| Compound | Symmetry | Theory | Volume per atom [Å3/atom] | experiment |
|---|---|---|---|---|
| GaP | - | PET-OMAD-S (machine-learned potential) | 20.1 | volume = 20.24 Å³/atom (diffraction) |
| ilmenite CdSnO3 | R-3 | DFT-PBEsol | 13.0 | - |
| rhombohedral AlInO3 | R3c | PET-MAD-S 1.6 (machine-learned potential) | 10.2 | - |
| trigonal TiSi3O8 | P3m1 | MACE-MPA-0 (machine-learned potential) | 19.0 | - |
| tetragonal ordered Sn2Si0.5Ge0.5C2 | I-4 | PET-OMat-S+D3(BJ) (machine-learned potential) | 16.5 | - |
| trigonal Zn5CdSe3Te3 | P31m | Stillinger-Weber (force field) | 26.4 | - |
| monoclinic YSbO4 | P2/c | PW91 | 13.0 | - |
| diamond-cubic Ge | Fd-3m | SevenNet-l3i5 (machine-learned potential) | 23.8 | volume = 22.63 Å³/atom (diffraction) |
| BaClBr | P4/nmm | PET-OMAD-S (machine-learned potential) | 31.0 | - |
| tetragonal NaLaHf2O6 | I-42m | SevenNet-0 (machine-learned potential) | 13.5 | - |
| rhombohedral BiSb | R3m | DFT-PBEsol | 32.1 | - |
| TaNb7C2N2 | Pm | DFT-r2SCAN | 13.9 | - |